orthorhombic Zr₅FePt₂ in Pbam, No. 55, (100) facet, 10.7 Å thin film
functional: HSE06
DOS within ~0.2 eV of EF: 0.549 states/eV per atom

CdMg2S2Se in Cm
functional: GLLB-SC
electron effective mass m*: 0.23 m_0

SrCaGa4O8 in Imm2, neutral O vacancy (site 2 of 3), 28-atom cell
functional: PBEsol
calculated maximum bandgap in the neighbourhood of the Fermi energy: 2.649 eV
calculated energy separation between the highest filled and lowest empty states: 2.649 eV

cubic CsVCl₆ in F4̄3m, No. 216, (110) facet, 17.7 Å thin film
functional: r²SCAN
IP: 7.40 eV

hexagonal CaHf₃N₄ in P6₃/mmc, No. 194
functional: PBEsol
DOS within ~0.4 eV of EF: 0.237 states/eV per atom

monoclinic Zr₂Pt₂Ga in C2/c, No. 15, (010) facet, 5.6 Å thin film
functional: r²SCAN
⟨dNN⟩: 2.625 Å
film thickness t from the outermost nuclear positions: 3.948 Å
smallest interatomic separation: 2.525 Å

monoclinic Mg₃SnSSe₃ in Cm, No. 8
functional: WC
heat of formation: -1.14 eV per atom

CaMg3C4O12 in R32, Se substituting for O (site 2 of 3), 1 in 24
functional: PBEsol
substitution energy: 5.37 eV

CuBC4N4 in P-43m, F substituting for B, 1 in 4
functional: HSE06
remark: doubtful: the cell isn't fully relaxed
calculated maximum bandgap in the neighbourhood of the Fermi energy: 2.720 eV
calculated energy separation between the highest filled and lowest empty states: 2.720 eV

monoclinic LaNdAl₂O₂Se₄ in Cm, No. 8
functional: MACE-MPA-0 (machine-learned potential)
shear modulus (VRH average): 42.10 GPa
E_VRH: 108.2 GPa
ω_max(Γ) of the simulation cell: 553.9 cm^-1
Poisson's ratio (Hill): 0.285
polycrystalline longitudinal sound velocity: 4.834 km/s
aggregate shear-wave velocity VS: 2.649 km/s

Sc3RhCu2 in P-3m1, (10-10) surface, 11.8 Å film
functional: PBEsol
E_surf: 1.70 J m⁻²

orthorhombic ZrAuAl₂ in Cmcm, No. 63, (001) facet, 13.4 Å thin film
functional: r²SCAN
E_surf: 1.72 J m⁻²

2H-VSe₂, Hᵢ⁰ defect, 24-site supercell, μ_V at the V-rich limit
functional: HSE06+D3(BJ)
remark: doubtful: it includes the strain energy of another functional's geometry
formation energy E_f: 0.08 eV

Cr3Si-type Nb₃Pt
functional: PBEsol
mean atomic volume: 16.8 A^3/atom
measured: volume 16.96 Å³/atom (diffraction)

orthorhombic ordered Ta₀.₇₅Nb₀.₂₅P in Pmm2, No. 25, V_P⁰ defect (site 2 of 4), supercell size: 32 atoms
functional: PBEsol
DOS within ~0.4 eV of EF: 0.302 states/eV per atom

tetragonal Al₂CS in P4̄m2, No. 115, In_Al defect, 1 of 16 replaced
functional: r²SCAN
substitution energy: 1.70 eV

cubic BaSrUNiO₆ in F4̄3m, No. 216
functional: PBEsol
bulk modulus: 133 GPa

trigonal MnFe₂Co₄Pd₂ in P3m1, No. 156
functional: HSE06
DOS within ~0.4 eV of EF: 0.407 states/eV per atom
spin polarization ratio near the Fermi energy: -47.95 %
max. atomic spin moment ms: 3.633 μB

orthorhombic NaLiRu₂O₄ in Fdd2, No. 43
functional: r²SCAN
heat of formation: -1.29 eV per atom

monoclinic Ti₄CuSi₄ in C2/m, No. 12, (010) facet, 3.6 Å thin film
functional: SG4
work function φ: 3.98 eV

orthorhombic OsRuAl₄ in Pmc2₁, No. 26
functional: LDA
DOS within ~0.4 eV of EF: 0.391 states/eV per atom

hexagonal IrAl₃ in P6₃/mmc, No. 194, (0001) facet, 7.7 Å thin film
functional: HSE06
DOS within ~0.2 eV of EF: 0.543 states/eV per atom

orthorhombic InGaAsSb in Pmm2, No. 25, In_Ga⁰ defect (site 3 of 3), 24-atom cell, chemical potentials of the pure elements
functional: LDA
remark: doubtful: it includes the strain energy of another functional's geometry
formation energy E_f: -0.01 eV

orthorhombic HfTe₃Se in Ama2, No. 40
functional: LDA
DOS within ~0.4 eV of EF: 0.249 states/eV per atom

triclinic HgPF₆Br in P1, No. 1
functional: rVV10
lowest optical phonon frequency at Γ (imaginary shown as negative): 32.30 cm^-1

monoclinic ZrSSe in P2/m, No. 10, 2D form, 2-layer stack
functional: r2SCAN+D3(BJ)
electron effective mass m*: 0.43 m_0

post-perovskite CaSnO₃, (110) facet, 12.0 Å thin film
functional: mBEEF
remark: doubtful: it includes the strain energy of another functional's geometry
E_surf: 1.63 J m⁻²

rhombohedral Pt₂Te₃ in R3̄m, No. 166, Ni_Pt defect (next to 6 Te), 1 of 16 replaced
functional: r²SCAN
substitution energy: 0.76 eV

rhombohedral Ti₇C₃N₄ in R3̄m, No. 166, B_N defect (site 2 of 2), 25% B-doped
functional: r2SCAN+rVV10
DOS within ~0.4 eV of EF: 0.331 states/eV per atom

hexagonal Ti₄GaC₂S in P6̄m2, No. 187, Ge_Ga defect, 1 of 4 replaced
functional: r²SCAN
cell parameter a: 3.137 Å
lattice parameter c: 12.21 Å
mean dopant-site bond length (CN = 12): 2.969 Å
volume change per atom: -0.362 %

Mg4Zn3 in P63/m, (0001) surface, 9.2 Å film
functional: MVS
work function φ: 3.88 eV

tetragonal CrPd₄ in I4/m, No. 87
functional: r²SCAN
remark: not the ground state
cell parameter a: 6.156 Å
lattice parameter c: 3.914 Å
D_calc: 10.69 g/cm3
⟨dNN⟩: 2.740 Å
smallest interatomic separation: 2.737 Å